First-principles data

monoclinic Al2GaInN4 (Pm), -1.2% isotropic strain within the (010) plane by PBEsol -> maximum distance from N to its first-shell neighbors 2.142 Å, (010) out-of-plane strain 0.893 %
trigonal Hf2S7SeV2 (P3m1) by PBE+D3(BJ) -> crystal density 5.454 g cm⁻³, mean nearest-neighbor separation 2.461 Å, a-axis length 3.454 Å, lattice constant c 22.47 Å, average Hf-site bond length (6 nearest neighbors) 2.510 Å
α-tungsten semicarbide (P-3m1) by PBEsol -> longitudinal sound velocity vl (polycrystalline) 5.710 km/s, S-wave velocity of the polycrystalline material 3.116 km/s, Debye temperature derived from elastic moduli 447.8 K; vs experiment: W2C (phase not stated): Debye temperature 330 K
β-magnesium hydride (Pa-3) by LDA -> mean atomic volume 8.8 Å³ per atom; vs experiment: MgH2 (P42/mnm): volume 10.27 Å³/atom (diffraction)